* trigonal Hf3Se4Te2 (space group P-3m1, no. 164): rVV10 DOS near EF (about ±0.2 eV) 0.205 states/eV per atom, polycrystalline shear modulus in the Voigt-Reuss-Hill approximation 20.55 GPa, Hill-averaged Young's modulus 50.88 GPa, single-crystal elastic constant C11 92.02 GPa, single-crystal elastic constant C12 19.15 GPa, single-crystal elastic constant C13 12.48 GPa
* cubic ZnCo2V (space group Fm-3m, no. 225): vdW-DF-cx lowest optical-branch frequency at the BZ center (negative for an imaginary mode) 222.4 1/cm
* Re3S3SeTe2 (space group Cm): r²SCAN computed bandgap 0.2 eV
* monoclinic Sn3CdPb2S6 (space group C2/m, no. 12): LDA average volume per atom 24 Å^3/atom
* tetragonal Pt2MnNb (space group I4/mmm, no. 139): SevenNet-l3i5 (machine-learned potential) (remark: not the ground state) incompressibility 197 GPa
* orthorhombic Al5InSb6 (space group C222, no. 21): PET-OMat-S+D3(BJ) (machine-learned potential) formation enthalpy 0.0 eV/atom
* triclinic CuC2NH2Br (space group P-1, no. 2), (010) plane strained biaxially by -2.4%: r²SCAN+D4 computed bandgap 1.0 eV
* rhombohedral CdMgS2 (space group R3m, no. 160), (0001) plane strained biaxially by -0.75%: PBEsol average volume per atom 23 Å^3/atom
* ZnAl2Se4 (space group I-42m): LC-ωPBE computed bandgap 7.8 eV [measured: ZnAl2Se4 (I-4): band gap 3.52 eV (13 K, optical energy gap)]
* tetragonal Ga4NAs2Sb (space group I-4, no. 82): HSEsol+SOC computed bandgap 0.3 eV
* tetragonal InBa2O3Br (space group P4/nmm, no. 129): r²SCAN lowest optical-branch frequency at the BZ center (negative for an imaginary mode) 38.28 1/cm, direction-averaged optical dielectric constant 3.975, directionally averaged long-wavelength refractive index 1.994
* tetragonal zircon bismuth vanadium tetraoxide (space group I41/amd, no. 141): DD-r²SCANH computed bandgap 4.2 eV
* orthorhombic Hf2TiZrO8 (space group Immm, no. 71): LDA average volume per atom 12 Å^3/atom
* ZnSiN2 (space group I-42d): HSE06 computed minimum direct energy gap 4.827 eV
* cubic Cu7Rh (space group Fm-3m, no. 225): HSE06 formation enthalpy 0.0 eV/atom
* LiPd2Ni9 (space group P-3m1): r²SCAN+rVV10 formation enthalpy 0.0 eV/atom
* cubic AgLiNaP (space group F-43m, no. 216): LDA lowest optical-branch frequency at the BZ center (negative for an imaginary mode) 141.0 1/cm
* tetragonal Ir2RhNb (space group P4/mmm, no. 123): r²SCAN theoretical density 16.39 g/cm3, average distance from each atom to its closest neighbor 2.747 angstrom, lattice parameter a 3.896 angstrom, c-axis length 3.874 angstrom, average nearest-neighbor distance at the 12-coordinate Ir site 2.749 angstrom
* trigonal ZrBaSb2O8 (space group P-3m1, no. 164): r²SCAN (remark: without LO-TO splitting) highest phonon wavenumber at q = 0 (without LO–TO splitting) 924 1/cm
* Sr2PdPtGe6 (space group Amm2): PBEsol DOS near EF (about ±0.2 eV) 0.333 states/eV per atom
* trigonal AlSc2N3 (space group P-3m1, no. 164), (0001)-plane biaxial strain: +2.4%, cell clamped out of plane: r²SCAN energy relative to the unstrained structure 20.07 meV/atom, mean in-plane normal stress in the tension-positive convention 12.68 GPa
* tetragonal Li4OBr2 (space group I4/mmm, no. 139): PBEsol (remark: without LO-TO splitting) highest phonon wavenumber at q = 0 (without LO–TO splitting) 525 1/cm
* rhombohedral Bi4Ga4CdSe (space group R3m, no. 160): PBEsol (remark: without LO-TO splitting) highest phonon wavenumber at q = 0 (without LO–TO splitting) 221 1/cm
* tetragonal Mg2SeTe (space group I-42d, no. 122), (001) plane strained biaxially by +1.2%: PBEsol lowest optical-branch frequency at the BZ center (negative for an imaginary mode) 60.59 1/cm, direction-averaged optical dielectric constant 5.280, directionally averaged long-wavelength refractive index 2.298, birefringence Δn (ne − no) -0.002
* rhombohedral AlYH6 (space group R-3m, no. 166): r²SCAN average volume per atom 9 Å^3/atom
* cubic In2Ni6C (space group Fm-3m, no. 225): PET-OMat-S (machine-learned potential) average volume per atom 12 Å^3/atom
* InGa2N2As (space group P3m1), +1.2% biaxial strain in the (10-10) plane: LDA DOS near EF (about ±0.2 eV) 0.103 states/eV per atom
* tetragonal barium zirconium oxide (BaZrO3) (space group I4/mcm, no. 140), (001) plane strained biaxially by -3%: PBEsol strain along the (001) plane normal 2.027 %
* hexagonal ZnSrSb (space group P63/mmc, no. 194): r²SCAN average volume per atom 28 Å^3/atom
* monoclinic Zn2Li2RbCsS4 (space group C2, no. 5): HSE06 computed bandgap 3.8 eV
* tetragonal ScY2MgN (space group P4/mmm, no. 123): optB86b-vdW DOS near EF (about ±0.4 eV) 0.727 states/eV per atom
* cubic ZnY2Mg (space group Fm-3m, no. 225): r²SCAN electron-phonon mass enhancement parameter λ 0.503, electronic MFP λe (T = 300 K) 2.564 nm